First-principles data

Compound & Symmetry & Case & Method & Remark & Result & experiment \\
\hline
Zn2SSe & R3m & +2.25% uniaxial strain along [1-100] & PET-OMAD-S+D3(BJ) (machine-learned potential) & - & average volume per atom 20.3 Å^3/atom & - \\
Mo2Ru3 & R-3m & -1% equibiaxial strain in (10-10) & DFT (PBE) & - & a-axis lattice constant 2.758 Å; unit cell dimension c 33.32 Å; density 11.35 g/cm³; mean nearest-neighbor separation 2.717 Å; shortest Ru–X distance (X in the first shell) 2.715 Å; longest Ru bond length in the first coordination shell 2.758 Å & - \\
BC8 Si & - & +1.5% equibiaxial strain in (001) & DFT (PBE) & - & strain energy 4.532 meV atom⁻¹; average in-plane normal stress (+ tensile, − compressive) 2.675 GPa & - \\
Pb2SSe & Pmm2 & - & DFT (PBE) & - & average volume per atom 28.8 Å^3/atom & - \\
PbHgSTe & P3m1 & - & r2SCAN meta-GGA & - & average volume per atom 35.0 Å^3/atom & - \\
Ti8Si5Ge3 & P2/m & uniaxial [001] strain of +2% & DFT (PBEsol) & - & electronic DOS in a window of about ±0.4 eV centered on the Fermi energy 0.574 states/eV per atom; strain energy 2.616 meV atom⁻¹; tension-positive uniaxial stress 3.135 GPa & - \\
CsRbSn2I6 & P4/mmm & - & DFT (PBEsol) & - & enthalpy of formation -1.09 eV per atom & - \\
MgCu4Sn & F-43m & at 16 GPa & RPBE+D3 & doubtful & electronic DOS in a window of about ±0.2 eV centered on the Fermi energy 0.136 states/eV per atom & - \\
WCrN & P4/nmm & - & PET-OMat-S (machine-learned potential) & without LO-TO splitting & highest Γ-point phonon frequency 548 cm^-1 & - \\
gamma-P3N5 & Imm2 & - & DFT (PBEsol) & - & static dielectric constant κ 10.3 & P3N5 (amorphous): static permittivity 4.4 (film, 298 K, plasma-deposited, independent of frequency) \\
Li2Zn2PAs & R3m & +1.2% equibiaxial strain in (0001) & DFT (PBE) & - & (0001) out-of-plane strain -0.504 % & - \\
MoS2 & - & freestanding sheet, in-plane uniaxial ε = -1.6%, ⊥ shortest lattice translation & DFT-LDA & - & strain energy 3.207 meV atom⁻¹; uniaxial membrane stress (negative in compression) -2.308 N/m & - \\
ZrTaC2 & R-3m & - & DFT (PBEsol) & - & average volume per atom 11.8 Å^3/atom & - \\
wurtzite GaN & P6_3mc & -1% equibiaxial strain in (0001) & rSCAN & - & average volume per atom 11.5 Å^3/atom & unstrained GaN (P63mc): volume 11.52 Å³/atom (diffraction) \\
GeBi2Te4 & R-3m & - & GFN1-xTB (tight binding) & - & average volume per atom 28.2 Å^3/atom & volume 29.61 Å³/atom (diffraction) \\
Mo3Ni & Pm-3m & - & DFT (PBEsol) & without LO-TO splitting & highest Γ-point phonon frequency 268 cm^-1 & - \\
Li4NiPdAs4 & C2/m & - & DFT-LDA & - & electronic DOS in a window of about ±0.2 eV centered on the Fermi energy 0.204 states/eV per atom & - \\
CdZn4SSe4 & Imm2 & - & DFT (PBE) & - & enthalpy of formation -0.70 eV per atom & - \\
V3Al2B & P4_132 & - & DFT (PBE) & - & magnetic moment per atom 0.00 μ_B/atom & - \\
Ni3Ag3GaBi & Pmm2 & - & PET-OMat-S (machine-learned potential) & without LO-TO splitting & highest Γ-point phonon frequency 274 cm^-1 & - \\
A15 Ti3Au & - & +1.6% equibiaxial strain in (001) & r2SCAN meta-GGA & - & lowest optical-branch frequency at the BZ center (negative for an imaginary mode) 100.5 cm^-1 & - \\
WMoTeSe3 & P1 & - & DFT-LDA & doubtful: it includes the strain energy of another functional's geometry & enthalpy of formation -0.53 eV per atom & - \\
HfN & P63/mmc & - & MS2 & - & calculated band-gap energy 0.00 eV & HfN (Fm-3m): band gap 0 eV (a metal, no gap) \\
RbAlSiO4 & P63 & on the lattice of KAlSiO4 & HSE06@PBE & - & calculated lowest direct bandgap 6.503 eV & - \\